DFT results

[vdW-DF3-opt2] calcite-type zinc carbonate: bulk modulus = 128 GPa; vs expt.: bulk modulus = 124 GPa (compression equation of state)
[revTPSS] RhGa3 [P42/mnm, No. 136]: lattice constant a = 6.471 Å, lattice constant c = 6.511 Å; vs expt.: a = 6.481, c = 6.527 Å (powder XRD)
[AM05] double perovskite barium magnesium tungstate: lattice constant a = 8.090 Å; vs expt.: a = 8.099 Å (powder X-ray diffraction)
[r²SCAN-L] monoclinic copper(II) fluoride (remark: in its own antiferromagnetic order): net moment = 0.00 μB/atom
[r²SCANh] ordered In0.5Al0.5P [I-42d, No. 122]: lattice constant a = 5.677 Å, lattice constant c = 11.308 Å
[rVV10] Ta5Ge3 [I4/mcm, No. 140]: lattice constant a = 6.703 Å, lattice constant c = 12.172 Å; vs expt.: a = 6.6, c = 12.01 Å (α, tetragonal)
[HISS] RbCuZrS3 [Cmcm], on the r2SCAN structure: calculated band gap = 1.87 eV; vs expt.: band gap = 1.44 eV (diffuse reflectance)
[PBE+U] Ni3V2O8 [Cmce]: lattice constant a = 6.037 Å, lattice constant b = 11.561 Å, lattice constant c = 8.372 Å; vs expt.: a = 5.927, b = 11.377, c = 8.233 Å (orthorhombic Kagome-staircase, 300 K, Cmca setting, powder XRD, on the paper's own axes)
[DFT-PBE] Li3NiCoMnO6 [C2]: energy of formation = -1.59 eV/atom
[MS2] chalcopyrite manganese germanium diphosphide: volume = 20.3 Å³/atom
[DFT-r2SCAN] Cs2Ba3(P2O7)2 [P212121, No. 19]: lattice constant a = 9.017 Å, lattice constant b = 9.641 Å, lattice constant c = 18.807 Å; vs expt.: a = 9.017, b = 9.606, c = 18.689 Å (296 K, diffraction, on the paper's own axes)
[r²SCAN+D4] BaDy2CuO5 [Pnma]: energy of formation = -3.06 eV/atom
[PBE+D3] B2 TmAu: energy of formation = -0.90 eV/atom
[r²SCAN+rVV10] Pb2(VO)3(SeO3)5 [Pnma]: spin moment of V = 0.70 μB
[revPBE+D3] Ba4Ga4SnSe12 [P-421c, No. 114]: lattice constant a = 13.582 Å, lattice constant c = 6.430 Å; vs expt.: a = 13.607, c = 6.51 Å (153 K, diffraction)
[DFT-r2SCAN] alpha-nickel(II) sulfide: elastic constant C33 = 180 GPa, elastic constant C44 = 43.5 GPa, elastic constant C66 = 57.0 GPa
[HSEsol] H-phase Ti2AlC: volume = 13.5 Å³/atom
[revPBE+D3] zincblende gallium phosphide (remark: without LO-TO splitting): top optical phonon = 367 cm-1; vs expt.: highest zone-centre phonon = 364.8 cm⁻¹ (far-infrared ellipsometry)
[DFT-r2SCAN] monoclinic Fe4Al13: cohesive energy = 4.07 eV per atom
[vdW-DF3-opt2] K2AgIn3Se6 [C2/c]: energy of formation = -0.73 eV/atom
[DFT-HSE06] Laves phase CsBi2: volume = 38.7 Å³/atom
[vdW-DF2] triclinic ruthenium tetraphosphide: lattice constant a = 4.894 Å, lattice constant b = 7.402 Å, lattice constant c = 7.804 Å, cell angle α = 110.93 degrees, cell angle β = 90.36 degrees, cell angle γ = 100.66 degrees; vs expt.: a = 4.713 Å (diffraction, on the paper's own axes)
[DFT-r2SCAN] PbCl2-type ThS2 [Pnma]: energy of formation = -2.30 eV/atom; vs expt.: formation enthalpy = -626.3 kJ/mol (298 K)
[HISS] B1 rubidium fluoride, on the r2SCAN structure: calculated least direct gap = 8.85 eV; vs expt.: band gap = 10.3 eV (rock salt, mostly low-temperature values)
[revPBE+D3] zinc-blende AlP [F-43m]: highest phonon at Γ with LO-TO splitting = 508 cm⁻¹, LO phonon at Γ = 508 cm⁻¹; vs expt.: zone-centre LO phonon = 62 meV, or 500 cm⁻¹ (listed as maximum phonon energy)
[optB86b-vdW] niobium tin carbide MAX phase: elastic constant C33 = 264 GPa, elastic constant C44 = 106 GPa, elastic constant C66 = 80.2 GPa
[PBE0] hexagonal Sc3In: lattice constant a = 6.389 Å, lattice constant c = 5.237 Å; vs expt.: a = 6.421, c = 5.183 Å (diffraction)
[DFT-PBEsol] Ni3Sn4 [C2/m, No. 12]: bulk modulus = 116 GPa
[RPBE] Ho-211 (BaHo2CuO5): static permittivity = 24.8; vs expt.: static permittivity = 15.3 (ceramic, microwave frequency)
[DFT-HSE06] hydrophilite (calcium chloride): calculated band gap = 6.85 eV; vs expt.: band gap = 10.5 eV (single crystal, XPS and quantum yield)
[r²SCAN+U+rVV10] Rb2CuCl4 (rubidium tetrachlorocuprate) [Cmce, No. 64]: elastic constant C33 = 34.9 GPa, elastic constant C44 = 16.0 GPa, elastic constant C66 = 4.5 GPa
[rVV10] α-boron suboxide: elastic constant C33 = 462 GPa, elastic constant C44 = 179 GPa, elastic constant C66 = 233 GPa